DFT results

rutile TiO2 (P42/mnm) by GFN1-xTB (tight binding) => volume 9.3 Å³/atom; vs measured: volume = 10.41 Å³/atom (diffraction)
CrVCN (P4/mmm), on the lattice of CrTiCN by DFT (LDA) => net magnetic moment 0.15 μB/atom
Fe1 Pd1 (R-3m) by EAM (force field) (remark: without LO-TO splitting) => highest zone-center phonon frequency 245 cm-1
Cd1 Cl2 (R-3m), +1.5% shear strain between [0001] and [1-100] by DFT (LDA) (remark: without LO-TO splitting) => highest zone-center phonon frequency 240 cm-1
CdI2-type PtSe2 by DFT-r2SCAN => density of states within about 0.2 eV of the Fermi level 0.195 states/eV per atom, mean Fermi velocity 4.648 10⁵ m/s
ordered Sn0.5Si1.5GeC (P3m1) by DFT-PBEsol => formation energy 0.44 eV/atom
diamond-structure Pb by DFT-PBE => bulk modulus 26 GPa; vs measured: Pb (Fm-3m): bulk modulus = 45.8 GPa (cast)
F4 Fe1 Mn1 (Cmmm) by SevenNet-0 (machine-learned potential) => volume 13.3 Å³/atom